Simulation summary

Experiment gives YPd2Sn (Fm-3m) at ambient pressure a resistivity of 70.45 μΩ cm (polycrystal, 300 K, ac van der Pauw four-probe). According to r2SCAN, YPd2Sn (Fm-3m) (at 5 GPa) has a ρ(300 K) of 73.7 micro-ohm cm. At the r2SCAN level, TiGeSi (Fdd2) shows a ρ(300 K) of 13.3 micro-ohm cm. According to PBEsol, Al6ScY2 (P6/mmm) has a ρ(300 K) of 18.5 micro-ohm cm. At the PBEsol level, RhCu2Al (P4mm) shows a ρ(300 K) of 10.9 micro-ohm cm.